Simulation summary

Sn6Si3C (I-4m2), at 1 GPa by PET-MAD-S 1.6 (machine-learned potential) → mean atomic volume 25.6 A^3/atom
PtAg5 (P-62m) by r2SCAN → mean atomic volume 16.9 A^3/atom
Li2AgF3 (P-3m1), at 1.5 GPa by PET-OMAD-S (machine-learned potential) → mean atomic volume 9.7 A^3/atom
In4Ga3AlAs8 (P-4m2), -1.5% uniaxial strain along [110] by MACE-MPA-0 (machine-learned potential) → mean atomic volume 26.6 A^3/atom
Pb2CdSnTe4 (Fmmm) by PBEsol (remark: doubtful: it relaxed to a cell whose proportions differ from the given one's by over 8%) → mean atomic volume 31.3 A^3/atom
C11H24Cl6Ga2Te2 (P-1) by PET-MAD-S 1.6+D3(BJ) (machine-learned potential) → mean atomic volume 13.1 A^3/atom
phosphorus sesquisulfide (R-3m) by rev-vdW-DF2 → mean atomic volume 18.1 A^3/atom; vs expt.: P4S3 (Pnma): volume 24.29 Å³/atom (diffraction)
ScGe3S6H3 (R3m) by MACE-MPA-0 (machine-learned potential) → mean atomic volume 22.5 A^3/atom
Ba2TlPCl2 (P-6m2), -0.75% uniaxial deformation along [1-100] by PBEsol → mean atomic volume 33.4 A^3/atom
LaIn2BiSe4 (P2/m), (010) biaxial strain, ε = +1.2% by PBEsol → mean atomic volume 29.6 A^3/atom
In4GaP4Bi (R3m) by PBEsol → mean atomic volume 26.5 A^3/atom
CdHg3Zn3Te7 (R3m) by Stillinger-Weber (force field) → mean atomic volume 31.3 A^3/atom
Cu4Ag2Al9 (C2/m), -0.75% uniaxial deformation along [010] by EAM (force field) → mean atomic volume 15.5 A^3/atom
Ti5C4N (Immm), (010) biaxial strain, ε = +1.5% by MACE-MPA-0 (machine-learned potential) → mean atomic volume 10.3 A^3/atom
LiCdAlTe3 (Cm) by PET-MAD-S 1.6 (machine-learned potential) → mean atomic volume 31.5 A^3/atom
Mo4AlGeC2 (P-6m2), (10-10) biaxial strain, ε = +2.4% by PBEsol → mean atomic volume 13.4 A^3/atom
PdPtSi2 (Pmc21) by r2SCAN → mean atomic volume 14.9 A^3/atom
SrBi2S4 (R-3m), R-3m order with 40% unlike pairs by r2SCAN+D3(BJ) → mean atomic volume 26.5 A^3/atom
Y2MoCo2 (Immm) by r2SCAN → mean atomic volume 18.6 A^3/atom
Cd5S4Se (I4/m), -1% uniaxial deformation along [001] by PBEsol → mean atomic volume 20.0 A^3/atom
Sr3PbH2 (Cmcm) by r2SCAN → mean atomic volume 27.5 A^3/atom
Hf2TiO (Cc) by MACE-MPA-0 (machine-learned potential) → mean atomic volume 16.1 A^3/atom
SrCu2SiTe4 (I222) by r2SCAN+D4 → mean atomic volume 28.9 A^3/atom
Ti3Te4 (R-3) by r2SCAN → mean atomic volume 28.8 A^3/atom
Cs2RbAsF6 (Fm-3m) by PET-MAD-S 1.6 (machine-learned potential) → mean atomic volume 20.9 A^3/atom
MoSbBi (C2/m) by r2SCAN+rVV10 → mean atomic volume 25.3 A^3/atom
LaRu2GeSi (I4mm) by r2SCAN → mean atomic volume 18.3 A^3/atom
TaZn (P4/nmm) by r2SCAN → mean atomic volume 16.6 A^3/atom
Rb3VSeTe3 (R3m) by PBEsol → mean atomic volume 38.8 A^3/atom
Sr6SbP5 (P31m) by r2SCAN → mean atomic volume 30.2 A^3/atom
hcp cobalt (P63/mmc), -1.6% uniaxial deformation along [1-100] by TM → mean atomic volume 10.4 A^3/atom; vs expt.: unstrained Co (P63/mmc): volume 11.07 Å³/atom (diffraction)
Mg6SnAl (P4/mmm) by PBEsol → mean atomic volume 21.3 A^3/atom